| compound | space group | case | lab value | theory | result |
|---|---|---|---|---|---|
| Na3H5Se4O16 | P-1 | neutral O vacancy, O-rich | - | r2SCAN meta-GGA | defect formation energy 0.51 eV |
| Y3N2F2 | R-3m | - | - | r2SCAN+rVV10 | shear elastic modulus 84 GPa; elastic modulus 209 GPa |
| rhombohedral lanthanum aluminum oxide | R3̄c | - | band gap = 5.6 eV (perovskite) | HSE06 hybrid DFT | calculated smallest direct band-gap energy E_g,dir 5.37 eV; calculated E_g^SOC 5.31 eV |
| Tl₂Ta₅Te₂ | I4/mmm | - | - | DFT (PBEsol) | D_calc 13.03 g/cm³; electronic density of states at the Fermi level N(E_F) 0.74 per eV per atom |
| Nb₂SrSe₄ | Pbcm | - | - | r2SCAN meta-GGA | D_calc 5.80 g/cm³; energy above the convex hull of competing phases 25 meV per atom; cohesive energy E_c 4.93 eV/atom |
| GaPbF₇ | C2/m | - | - | HSE06 hybrid DFT | calculated smallest direct band-gap energy E_g,dir 3.80 eV |
| Al₃Ca(221) slab | Pm3̄m | - | - | r2SCAN meta-GGA | workfunction 3.63 eV |
| WTi₂Si₆ | C222 | - | - | r2SCAN meta-GGA | mean atomic volume 13.7 Å3/atom |
| Mo4Ni6Ge2C | Pm | no spin | - | r2SCAN meta-GGA | mean atomic volume 12.1 Å3/atom |
| Co₄Ca₇Na₅N₁₂ | Pm | neutral N vacancy (V_N) | - | DFT (PBEsol) | change in total cell magnetization due to one vacancy -0.45 μB |
| PtCu8 | I4/mmm | - | - | r2SCAN meta-GGA | shear elastic modulus 61 GPa; elastic modulus 165 GPa |
| SnRu | P2₁3 | - | - | r2SCANh | E_f -0.12 eV/atom |
| CuBaB₂O₅ | C2 | - | - | r2SCAN meta-GGA | E_f -2.41 eV/atom |
| potassium niobium oxide | Pm3̄m | - | KNbO3 (Amm2): bulk modulus = 142 GPa (high-pressure X-ray diffraction) | r2SCAN meta-GGA | incompressibility 196 GPa |
| InScTe₂(0001) slab | R3̄m | - | - | r2SCAN meta-GGA | surface formation energy 0.14 J/m² |
| BeZnHgTe₃ | Pmn2₁ | - | - | r2SCAN+rVV10 | mean atomic volume 28.0 Å3/atom |